First-principles data

Task: estimate the MACE-MPA-0+D3(BJ) (machine-learned potential) result for BaMg2P2 (P-3m1) (+1.2% biaxial strain in the (10-10) plane).
Answer: energy relative to the unstrained structure 2.605 meV per atom and mean in-plane stress σ∥ (positive = tensile) 1.416 GPa

Task: estimate the SevenNet-l3i5 (machine-learned potential) result for rocksalt indium antimonide ((001) plane strained biaxially by +1.5%, remaining dimensions unchanged) (remark: without LO-TO splitting).
Answer: highest-frequency Γ mode without LO–TO splitting 46 cm⁻¹
As measured, unstrained InSb (zincblende, F-43m) has a highest zone-centre phonon of 179.6 cm⁻¹ (300 K, polarized micro-Raman).

Q: What does rVV10 give for GeBi3SbTe7 (P3m1)?
A: The calculated band-gap energy is 0.3 eV.

Q: What does MACE-MPA-0 (machine-learned potential) give for monoclinic In3Ag5O4 (No. 12)?
A: The bulk modulus B is 37 GPa.

Q: What does rev-vdW-DF2 give for Sn2Si4C5Ge (P3m1) (-1% biaxial strain in the (0001) plane)?
A: The relative change in the (0001) interplanar spacing is 0.169 %.

Task: estimate the PBE result for monoclinic AuAlSb4O12 (No. 10) (+1.6% biaxial strain parallel to (010)).
Answer: energy relative to the unstrained structure 3.139 meV per atom and mean in-plane stress σ∥ (positive = tensile) 2.478 GPa

Q: What does r2SCAN give for ScLuO3 (R3)?
A: The E_f is -3.9 eV per atom.

Task: estimate the PET-MAD-S 1.6 (machine-learned potential) result for trigonal AgIn (No. 156).
Answer: average volume per atom 21 A^3/atom